Calculated properties

compound & space group & system & measured & theory & remark & result \\
\hline
orthorhombic Hg1 Na2 Pb1 & Cmcm & - & - & HSE06 with spin-orbit coupling & - & HSE06+SOC band gap 0.00 eV; E_inv (HSE06, negative for inverted bands) -0.17 eV; topological gap (HSE06) 0.00 eV \\
quartz-type aluminum arsenate & - & - & volume = 13.63 Å³/atom (293 K, diffraction) & r²SCAN+rVV10 & - & volume per atom 13.3 A^3/atom \\
CaLu2Po4 & P2/m & - & - & r²SCAN+rVV10 & - & total magnetic moment per atom 0.00 μB per atom \\
hexagonal As2 Li1 Mg2 Na1 & P6_3mc & - & - & r²SCAN+rVV10 & - & computed Eg^dir 1.79 eV \\
monoclinic B2 Ga5 In1 O12 & P2_1/m & - & - & DFT (r2SCAN) & - & volume per atom 9.6 A^3/atom \\
hexagonal As3 Cs4 Ni6 Sb3 & P-6m2 & - & - & r²SCAN+rVV10 & - & volumetric mass density 5.76 g/cm3; energy relative to the most stable decomposition products 77 meV atom⁻¹; cohesive energy per atom 3.48 eV per atom; electronic DOS g(EF) 0.54 per eV per atom \\
cubic H1 La3 Tl1 & Pm-3m & - & - & DFT (r2SCAN) & - & total magnetic moment per atom 0.44 μB per atom \\
tetragonal In1 Ni2 Ti2 & P4/mbm & - & - & r²SCAN+rVV10 & - & total magnetic moment per atom 0.00 μB per atom \\
hexagonal Al2 Hf6 Pt1 & P-62m & - & - & PBEsol, at 300 K with vibrations & - & atomic volume at 300 K with phonon contributions (PBEsol) 19.88 A^3/atom \\
tetragonal lithium cyanamide (Li2CN2) & I4/mmm & - & - & DD-r²SCANH & - & computed band gap 6.64 eV \\
orthorhombic Ho1 K1 O6 Ti2 & Pmn2_1 & - & - & DFT (r2SCAN) & - & volumetric mass density 5.77 g/cm3; energy relative to the most stable decomposition products 51 meV atom⁻¹ \\
monoclinic F6 Mo1 Na3 & P2_1/c & - & - & r²SCAN+U & - & volumetric mass density 3.53 g/cm3; energy relative to the most stable decomposition products -27 meV atom⁻¹ \\
cubic Ba7 Sr1 & Im-3m & - & - & PBEsol, Reuss's bound at 300 K & - & PBEsol Reuss bulk modulus KR at 300 K 9.1 GPa \\
monoclinic Pd1 S4 Zr2 & Cm & - & - & hybrid DFT (HSE06) & - & computed Eg^dir 1.07 eV \\
cubic antiperovskite Ba3SbN & Pm-3m & - & - & r²SCAN+rVV10 & - & volumetric mass density 5.53 g/cm3; cohesive energy per atom 3.92 eV per atom; electronic DOS g(EF) 0.028 per eV per atom \\
Rb2Zn(N3)4 & Pca21 & - & - & DFT (r2SCAN) & - & volumetric mass density 2.70 g/cm3; energy relative to the most stable decomposition products 173 meV atom⁻¹; cohesive energy per atom 3.96 eV per atom \\
orthorhombic Cl4 Sr1 Tl2 & Amm2 & - & - & r²SCAN+rVV10 & - & total magnetic moment per atom 0.00 μB per atom \\
hexagonal La1 Pb1 Zn1 & P6_3/mmc & - & - & DFT (r2SCAN) & - & current spin polarization P (majority minus minority) 0.0 %; ħω_p (minimum over directions) 0.83 eV; ωp (maximum over directions) 1.13 eV; resistivity–MFP product 173.5 10⁻¹⁶ Ω m²; best-axis ρλ product 153.9 10⁻¹⁶ Ω m²; ρλ along the worst axis 232.7 10⁻¹⁶ Ω m² \\
rhombohedral Cu1 Lu1 O2 & R-3m & temperature: 300 & - & Boltzmann equation in PET-MAD, on a structure that the potential relaxed and DFT didn't & - & average κL at 300 K (MLIP, BTE) 16.47 W/m·K; largest principal value of the lattice thermal conductivity tensor at 300 K (machine learning interatomic potential, phonon BTE) 17.56 W/m·K; phonon thermal conductivity κph in the direction where it is lowest, from the Boltzmann equation with an ML potential at 300 K 15.92 W/m·K; κL,max/κL,min at 300 K (MLIP, BTE) 1.10; isotopically pure mean κL at 300 K (MLIP, BTE) 16.60 W/m·K; mode-averaged relative phonon linewidth ⟨Γ/ω⟩ (MLFF + BTE, 300 K) 1.4 % \\
La2ZnO2S2 & P42/nmc & - & - & hybrid DFT (HSE06) & - & computed band gap 3.54 eV \\
LaMoCrB6 & Imm2 & - & - & DFT (r2SCAN) & - & volumetric mass density 6.34 g/cm3; energy relative to the most stable decomposition products 53 meV atom⁻¹; cohesive energy per atom 6.08 eV per atom; electronic DOS g(EF) 0.32 per eV per atom \\
tetragonal Br1 Cs2 F4 Lu1 & P4/mmm & - & - & r²SCAN+rVV10 & - & heat of formation -3.46 eV per atom \\
orthorhombic As2 Rb2 Ti1 & Ibam & gap: HSE06, wavelength: 589, thickness: 500 & - & r²SCAN+rVV10 with independent particles and HSE06's gap & - & high-frequency dielectric constant ε∞ in the independent-particle approximation 7.79 \\
tetragonal Cl1 K2 Mn1 Sb1 & P4/nmm & - & - & r²SCAN+rVV10 & or more & maximum eigenvalue of the hole effective-mass tensor 50 m0 \\